Calculated properties

Crystal & Space group & System & observed & Theory & Remark & Magnetic moment [μB/atom] \\
\hline
Co5Ir & Cm & - & - & GAM & - & 1.54 \\
GdPd2Ga2Si & Cmmm & - & - & hybrid DFT (HSE06) & - & 1.18 \\
FeCo5Zn2 & I4/mmm & (100) surface, 5.9 Å film & - & hybrid DFT (HSE06) & doubtful: the cells may be in different spin or electronic states, so their differences needn't come from the stated change & 1.52 \\
Y2RuCo & Fm-3m & (110) surface, 11.8 Å film & - & DFT (PBEsol) & - & 0.13 \\
IrCs2ClBr5 & I4mm & - & - & BEEF-vdW & - & 0.11 \\
Mn3N & P-6m2 & (11-20)-oriented surface, 7.7 Å thick & - & DFT (r2SCAN) & doubtful & 0.57 \\
MnFe2Ni3 & P4/nmm & (101) surface, 9.9 Å film & - & HISS & - & 2.12 \\
Co4PtNi2 & R3m & (11-20) surface, 6.4 Å film & - & DFT (PBEsol) & doubtful: the cell isn't fully relaxed & 1.28 \\
MnIr4 & I4/m & - & - & LAK & not the ground state & 0.70 \\
AlCoRh2 & Fm-3m & - & - & PBEsol+SOC & - & 0.74 \\
PdMnP & P4/nmm & (100)-oriented surface, 9.1 Å thick & - & DFT (PBEsol) & - & 0.72 \\
FeMn2As & F-43m & (110)-oriented surface, 10.0 Å thick & - & DFT (PBEsol) & doubtful & 0.55 \\
Fe2PtAl3 & P4/mmm & (110) surface, 8.2 Å film & - & SOGGA & - & 0.38 \\
Co8Ti & C2/m & - & - & mBEEF & doubtful & 1.36 \\
Mn2SnF6 & P-31m & - & - & hybrid DFT (HSE06) & - & 1.11 \\
L12 CrPt3 & Pm-3m & - & net moment 0.63 μB/atom (from the magnetisation, on an annealed alloy) & r2SCAN-L & - & 0.70 \\
NiCo2Fe2 & I4mm & (100)-oriented surface, 7.4 Å thick & - & HSEsol & doubtful: the run may have ended in a false, metastable or unconverged electronic or spin state & 2.15 \\
Mn5Nb4Zr & P4/mmm & (110)-oriented surface, 6.5 Å thick & - & hybrid DFT (HSE06) & - & 0.82 \\
Ni2FeNb & I4/mmm & (100)-oriented surface, 5.4 Å thick & - & DFT (r2SCAN) & - & 0.58 \\
PbCoO6At & P312 & (11-20)-oriented surface, 7.8 Å thick & - & DFT (PBEsol) & doubtful: the cell isn't fully relaxed & 0.15 \\
NbMnRuIr & F-43m & (110) surface, 8.7 Å film & - & TM & - & 1.00 \\
Al4Fe3Mn2 & P-3m1 & (10-10)-oriented surface, 3.5 Å thick & - & DFT (r2SCAN) & - & 1.73 \\
Ni3PtCo & I4mm & (110)-oriented surface, 7.3 Å thick & - & TM & - & 0.84 \\
FeYF6 & Fm-3m & - & - & HISS & - & 0.62 \\
TlNdSe2 & R-3m & - & - & PBEsol+SOC & not the ground state & 0.74 \\
CoRu3 & P6_3/mmc & (10-10)-oriented surface, 13.7 Å thick & - & DFT (r2SCAN) & doubtful & 0.32 \\
Co3B & Pnma & - & saturation moment per atom 0.84 μB (Fe3C type, bulk magnetic measurements) & DFT (PBEsol) & - & 0.85 \\
CrKTe2 & R-3m & - & - & vdW-DF-cx & - & 0.75 \\
Ni4PdFe & C2/m & (110)-oriented surface, 9.6 Å thick & - & DFT (r2SCAN) & - & 1.09 \\
Sr2Ag2NiO2Se2 & I4/mmm & (100) surface, 7.9 Å film & - & DFT (r2SCAN) & - & 0.13 \\
Cu5AgPt4 & - & film, in (101) orientation,, ~8 Å slab cut parallel to {501} of the tetragonal parent structure, with Ru occupying the outermost Cu sites & - & DFT (PBEsol) & - & 0.04 \\
Ni3Mn & I4/mmm & (100)-oriented surface, 3.5 Å thick & - & DFT (r2SCAN) & - & 1.63 \\